Calculated properties

LiHTe (Pmc21) was studied in DFT (PBEsol), where its computed largest spacing between adjacent energy levels near the Fermi level equals 1.867 eV and its computed HOMO-LUMO energy gap ΔEHL equals 1.867 eV. cubic SrTiO₃ was studied in HSE06 hybrid DFT, where its computed largest spacing between adjacent energy levels near the Fermi level equals 3.360 eV and its computed HOMO-LUMO energy gap ΔEHL equals 3.360 eV. In the lab, SrTiO3 (Pm-3m) shows a band gap of 3.3 eV (cubic perovskite, indirect, approximate). SO3 (P21/c) was studied in HSE06+D3(BJ), where its computed largest spacing between adjacent energy levels near the Fermi level equals 7.778 eV and its computed HOMO-LUMO energy gap ΔEHL equals 7.778 eV. Within DD-RSH-CAM, Ge₄HfSnO₈ (P2/m, no. 10) is found to have a computed largest spacing between adjacent energy levels near the Fermi level of 3.038 eV and a computed HOMO-LUMO energy gap ΔEHL of 3.038 eV. Within HSE06 hybrid DFT, a germanium substitutional on sulfur (Ge_S) (site 3 of 3) in wurtz-stannite Cu₂CdSiS₄ (doped with 6.25% germanium) is found to have a computed largest spacing between adjacent energy levels near the Fermi level of 1.020 eV and a computed HOMO-LUMO energy gap ΔEHL of 1.020 eV. As measured, undoped Cu2CdSiS4 (Pmn21) has an optical gap of 2.52 eV (at an unstated temperature, by diffuse reflectance spectroscopy). Within DFT (PBEsol), neutral tellurium on the bismuth site (Te_Bi) in a sheet of BiSbTe₃ (20-atom supercell) is found to have a computed largest spacing between adjacent energy levels near the Fermi level of 0.246 eV and a computed HOMO-LUMO energy gap ΔEHL of 0.000 eV. Within HSE06 hybrid DFT, a nickel substitutional on magnesium (Ni_Mg) in cubic MgO₂ (1 of 16 replaced) is found to have a computed largest spacing between adjacent energy levels near the Fermi level of 5.472 eV, a computed HOMO-LUMO energy gap ΔEHL of 5.472 eV, a net μ_spin per cell of 2 μB and a maximum spin magnetic moment on a single atom of 1.724 μB. In the lab, MgO2 (Pa-3) shows an optical gap of 4.41 eV (nanostructure, UV-Vis absorption). A palladium substitutional on aluminum (Pd_Al) in cubic double perovskite Sr₂AlTaO₆ (1 of 4 replaced) was studied in r2SCAN meta-GGA, where its computed largest spacing between adjacent energy levels near the Fermi level equals 1.178 eV and its computed HOMO-LUMO energy gap ΔEHL equals 0.000 eV.